DFT results

compound	space group	case	measured	method	remark	result
Sb2 Tl1	P6/mmm	-	-	PBEsol	-	formation energy 0.04 eV/atom
K1 O3 Ta1	Pm-3m	-	-	PBEsol	doubtful: two programs disagree under PBEsol	median energy of the optical transitions 5.993 eV
Cs2 Ni1 Rh1 S4	P2/c	superlattice, 2/2 stacking	-	r2SCAN+rVV10	-	magnetic moment 0.12 μB/atom
ordered Hf$_{0.5}$Ti$_{0.5}$Cr$_2$	F-43m	superlattice, 1/1 stacking	-	optB88-vdW	-	density of states within about 0.4 eV of the Fermi level 0.754 states/eV per atom
Br1 O2 Sb1 Sr1	P2$_1$/m	-	-	r2SCAN	-	volume 22.5 Å³/atom
S1 Se1 Ta1	R-3m	superlattice, 2/2 stacking	-	MS-B86bl	-	density of states within about 0.4 eV of the Fermi level 0.479 states/eV per atom
Au4 Bi1 In4 Sn1	P3m1	superlattice, 1/1 stacking	-	PBEsol	-	formation energy -0.04 eV/atom
Co3 Ru1 Si4 Y2	P-4m2	-	-	r2SCAN	doubtful	largest spin moment on one atom 0.579 μB
Cd3 Tl3 Zr1	R-3m	superlattice, 1/1 stacking	-	r2SCAN	-	volume 25.4 Å³/atom
V2InC	P63/mmc	-	-	r2SCAN	-	formation energy -0.46 eV/atom
C1 Ge2 Si2 Sn1	Pm	superlattice, 1/1 stacking	-	r2SCAN	-	formation energy 0.35 eV/atom
YNi2Si2	P4/nmm	-	-	LDA	-	density of states within about 0.4 eV of the Fermi level 0.515 states/eV per atom
Au2 Mg1 Y1 Zn2	P-3m1	-	-	LAK	doubtful: it includes the strain energy of another functional's geometry	formation energy -0.54 eV/atom
As1 Hg1 Sb1	R3m	-	-	PBEsol	-	formation energy 0.07 eV/atom
Al1 Pt2	I4/mmm	-	Al1 Pt2 (Pmma): formation enthalpy -264 kJ/mol (quoted from the de Boer 1988 and Pretorius 1991 compilations)	HSE06	-	formation energy -0.98 eV/atom
BaLaCuSe3	P21/m	-	-	r2SCAN	-	electron effective mass 0.57 m_e
H1 Mg1 P1 Sr1	P-6m2	-	-	PBEsol	-	transverse speed of sound in a polycrystal 3.279 km/s; elastic Debye temperature 413.1 K
Ag1 Co4 Cu1	P4/nmm	superlattice, 2/2 stacking	-	PBEsol	-	magnetic moment 1.03 μB/atom
H1 Nb1 S2	-	2D form, bilayer, 0° twist, S atop H	-	HSE06+D3	-	electron affinity 4.04 eV
Au1 Cu1 Ni4	P-3m1	superlattice, 1/1 stacking	-	SevenNet-l3i5 (machine-learned potential)	-	bulk modulus 135 GPa
O4 Ru1 W1	Cmmm	superlattice, 1/1 stacking	-	PBEsol	-	density of states within about 0.4 eV of the Fermi level 0.480 states/eV per atom; shear modulus (Hill average) 114.0 GPa; Young's modulus (Hill average) 301.2 GPa; highest zone-centre vibration of the computed cell 773.0 cm⁻¹; Poisson's ratio (Hill average) 0.321; longitudinal speed of sound in a polycrystal 6.940 km/s
Pb1 Zr3	P6$_3$/mmc	-	-	r2SCAN-L	-	density of states within about 0.4 eV of the Fermi level 1.009 states/eV per atom
RuBC	Pmm2	1 + 1 superlattice	-	PBEsol	-	volume 8.6 Å³/atom
Co1 Fe1 Mg1 Nb1	P4/nmm	superlattice, 1/1 stacking	-	MACE-MPA-0 (machine-learned potential)	-	volume 13.9 Å³/atom
ordered Ta$_{0.5}$Nb$_{0.5}$Te$_2$	P3m1	superlattice, 2/2 stacking	-	LDA	-	density of states within about 0.4 eV of the Fermi level 0.773 states/eV per atom
1T-PtSe2	P-3m1	-	-	MS2	doubtful: it includes the strain energy of another functional's geometry	formation energy -0.36 eV/atom
Al1 Cu1 N1 Sr1	P4/nmm	-	-	PET-MAD-S 1.6 (machine-learned potential)	-	shear modulus (Hill average) 35.83 GPa; Young's modulus (Hill average) 93.63 GPa; elastic constant C11 113.1 GPa; elastic constant C12 54.32 GPa; elastic constant C13 64.43 GPa; elastic constant C33 142.2 GPa
Al2 Pt2 Rh1	Cmmm	-	-	PBEsol	-	volume 14.3 Å³/atom
Ag1 Ir2 Mo4 Pt1	Pmm2	-	-	r2SCAN	-	density of states within about 0.4 eV of the Fermi level 0.573 states/eV per atom
A15 Ta$_3$Sb	-	-	-	MS-B86bl	doubtful: it includes the strain energy of another functional's geometry	formation energy -0.16 eV/atom
Ni3 Pt3 Ti4	C2/m	superlattice, 2/2 stacking	-	r2SCAN	-	formation energy -0.70 eV/atom
Al1 La1 Se1 Te1	Pm	superlattice, 1/1 stacking	-	r2SCAN+D3(BJ)	doubtful: it includes the strain energy of another functional's geometry	formation energy -1.35 eV/atom